DFT results

OFR2 predicts that intermetallic PrPd2In (Fm-3m, #225) has a volume per atom of 19.9 Å^3/atom.

DFT (LDA) predicts that WSnS4 (Pmmn) (remark: doubtful: it relaxed to a cell whose proportions differ from the given one's by over 8%) has a volume per atom of 19.6 Å^3/atom.

rev-vdW-DF2 gives MoW2S4Se2 (P-3m1) a volume per atom of 18.7 Å^3/atom.

PET-OMAD-S (machine-learned potential) predicts that ordered Si0.5Ge0.25Sn0.25 (Pmm2, #25) (+4.5% biaxial strain in the (001) plane) has a volume per atom of 24.8 Å^3/atom.

DFT-HSE06 gives V2MoO8 (vanadium molybdenum oxide) (C2/m, #12) (at 2 GPa) a volume per atom of 12.2 Å^3/atom. In experiments on V2MoO8 (Cmm2) at ambient pressure, the volume is 13.18 Å³/atom (diffraction).

rigid-ion Morse (force field) gives CaTiO3 (P4mm) (remark: doubtful) a volume per atom of 11.4 Å^3/atom. When CaTiO3 (Pnma) is measured, the volume is 11.18 Å³/atom (diffraction).

DFT-PBEsol gives CaSe2 (calcium selenide) (Pna2_1, #33) a volume per atom of 25.3 Å^3/atom.

vdW-DF2 gives Ba3Mg2Cu2Bi4 (P-3m1) (-2% biaxial strain in the (0001) plane) a volume per atom of 34.5 Å^3/atom.

SCAN+rVV10 predicts that LaZnSi (P-6m2) has a volume per atom of 22.2 Å^3/atom.

PET-MAD-S 1.6 (machine-learned potential) gives ordered Ge0.25Si0.75O2 (Cmmm, #65) a volume per atom of 8.2 Å^3/atom.

DFT-PBEsol gives CdCN2 (R-3m, #166) a volume per atom of 13.1 Å^3/atom. Experimentally, it has a volume of 13.10 Å³/atom (diffraction).

rev-vdW-DF2 gives ordered W0.25Mo0.75S0.5SeTe0.5 (P3m1, #156) a volume per atom of 20.9 Å^3/atom.

SevenNet-l3i5 (machine-learned potential) gives Y2CuPtGa4Al8 (I4/mmm, #139) a volume per atom of 18.3 Å^3/atom.

SevenNet-0 (machine-learned potential) gives Ba4YBiO8 (barium yttrium bismuth oxide) (Cmmm, #65) a volume per atom of 18.6 Å^3/atom.

DFT-r2SCAN gives intermetallic GdSn3 (P4/mmm, #123) (-1.5% uniaxial strain along [110]) a volume per atom of 25.9 Å^3/atom. When unstrained GdSn3 (Pm-3m) is measured, the volume is 25.46 Å³/atom (diffraction).

DFT-r2SCAN predicts that Ag2GeSSe2 (Cmc2_1, #36) (+2.4% biaxial strain in the (001) plane) has a volume per atom of 25.0 Å^3/atom.

MACE-MPA-0 (machine-learned potential) predicts that BaLaCuS3 (barium lanthanum copper sulfide) (Cmcm, #63) has a volume per atom of 25.5 Å^3/atom.

r2SCAN+rVV10 predicts that C2H6Br5SeTa (Cmc2_1, #36) (-0.8% biaxial strain in the (100) plane) has a volume per atom of 19.3 Å^3/atom.

PET-OMat-S (machine-learned potential) gives intermetallic YCdAl (P6_3/mmc, #194) a volume per atom of 23.0 Å^3/atom.

DFT-PBEsol gives La2NiPdZn (Imm2) a volume per atom of 20.9 Å^3/atom.

MACE-MPA-0 (machine-learned potential) predicts that intermetallic YHfPt6 (Cmmm, #65) (P4/mmm order) has a volume per atom of 17.0 Å^3/atom.

DFT-PBEsol gives Ag4Cl2IBr (Fmm2) a volume per atom of 28.2 Å^3/atom.

DFT-r2SCAN predicts that Ca2LuPt7P3 (calcium lutetium platinum phosphide) (I-4m2, #119) has a volume per atom of 17.3 Å^3/atom.

DFT-PBEsol predicts that LiO2 (lithium oxide) (P4_2/mnm, #136) has a volume per atom of 9.5 Å^3/atom. As measured, LiO2 (Fm-3m) has a volume of 8.59 Å³/atom (diffraction).

SevenNet-l3i5 (machine-learned potential) predicts that intermetallic CoFeAl (I4mm, #107) (remark: doubtful: it relaxed to a cell whose proportions differ from the given one's by over 8%) has a volume per atom of 12.1 Å^3/atom.

DFT (LDA) gives FeRh3Al2 (P4/mmm) a volume per atom of 12.8 Å^3/atom.

r2SCAN+SOC gives intermetallic ScTa5 (Cm, #8) (at 1 GPa) a volume per atom of 18.8 Å^3/atom.

DFT-PBEsol predicts that MgNiAg4Si2S8 (Amm2, #38) has a volume per atom of 20.0 Å^3/atom.

WC predicts that rock-salt ScSe (Fm-3m) (-1.5% biaxial strain in the (111) plane) has a volume per atom of 19.5 Å^3/atom. Experimentally, unstrained ScSe (Fm-3m) has a volume of 20.09 Å³/atom (diffraction).

DFT-r2SCAN gives GaAl5P4As2 (Cm, #8) (-2% biaxial strain in the (001) plane) a volume per atom of 20.7 Å^3/atom.

PET-OMAD-S (machine-learned potential) predicts that ilmenite-type MgGeO3 (R-3) has a volume per atom of 9.8 Å^3/atom. As measured, it has a volume of 9.67 Å³/atom (diffraction).

DFT-r2SCAN gives intermetallic Ba4RhAu (C2/m, #12) a volume per atom of 46.6 Å^3/atom.